Calculated properties

## strontium (Fm$\bar{3}$m, #225)
HSEsol results
net magnetic moment μ: 0.16 μB per atom

## iron(III) selenite (P6$_{3}$/m, #176)
LAK results
remark: in its own antiferromagnetic order
net magnetic moment μ: 0.00 μB per atom

## spinel cadmium dichromium tetraoxide
AM05 results
remark: in its own antiferromagnetic order
net magnetic moment μ: 0.00 μB per atom

## Au2 Ti1 (I4/mmm, #139)
MS2 results
remark: in its own antiferromagnetic order
net magnetic moment μ: 0.00 μB per atom

## linnaeite (cobalt(II,III) sulfide)
rVV10 results
remark: in its own antiferromagnetic order
net magnetic moment μ: 0.00 μB per atom

## braunite Mn$_{7}$SiO$_{12}$
PBE+D3 results
remark: D3 may have made this false; in its own antiferromagnetic order
net magnetic moment μ: 0.00 μB per atom

## rhombohedral titanium(III) fluoride (R$\bar{3}$c, #167)
vdW-DF-cx results
net magnetic moment μ: 0.25 μB per atom

## trimolybdenum heptaantimonide (Im$\bar{3}$m, #229)
r²SCAN results
net magnetic moment μ: 0.00 μB per atom

## Mn5 O12 Si3 (Ia$\bar{3}$d, #230)
LAK results
net magnetic moment μ: 1.15 μB per atom

## cerium monosilicide (Pnma, #62)
r²SCAN results
net magnetic moment μ: 0.73 μB per atom
experiment: saturation moment per atom = 0.875 μB (orthorhombic FeB-type, single crystal)

## tetragonal pentamolybdenum trisilicide (I4/mcm, #140)
HSEsol results
net magnetic moment μ: 0.00 μB per atom

## YCo3B2 (P6/mmm)
GGA-PBE results
net magnetic moment μ: 0.00 μB per atom

## magnesium chromite (Cmcm, #63)
r2SCAN+D3 results
remark: in its own antiferromagnetic order
net magnetic moment μ: 0.00 μB per atom

## δ-titanium dihydride
GGA-PBE results
net magnetic moment μ: 0.00 μB per atom

## PrNi5 (P6/mmm)
BEEF-vdW results
remark: 4f moments left out
net magnetic moment μ: 0.26 μB per atom

## EuCdGeS4 (Ama2)
r2SCAN0 results
remark: in its own antiferromagnetic order
net magnetic moment μ: 0.00 μB per atom

## nickel(II) orthosilicate (Fd$\bar{3}$m, #227)
optB86b-vdW results
remark: in its own antiferromagnetic order
net magnetic moment μ: 0.00 μB per atom

## Cu2 Ni1 Sn1 (Fm$\bar{3}$m, #225)
r²SCAN results
net magnetic moment μ: 0.00 μB per atom

## Mn2Mo3O8 (P63mc)
vdW-DF3-opt2 results
net magnetic moment μ: 0.00 μB per atom

## tetragonal dimanganese antimonide (P4/nmm, #129)
MS2 results
net magnetic moment μ: 0.65 μB per atom
experiment: net moment = 0.58 μB/atom (roughly, on a bulk sample)

## cubic Laves phase LuFe$_{2}$
rev-vdW-DF2 results
net magnetic moment μ: 0.96 μB per atom
experiment: saturation moment per atom = 0.95 μB (lower end of the range 2.85-3.00 quoted from two earlier measurements)

## Td-tungsten telluride
vdW-DF-cx results
net magnetic moment μ: 0.00 μB per atom

## Ru2VGe (Fm-3m)
r2SCAN+D4 results
net magnetic moment μ: 0.25 μB per atom

## CoPt3 (Pm-3m)
PBE+D3 results
net magnetic moment μ: 0.70 μB per atom
experiment: saturation moment per atom = 0.7 μB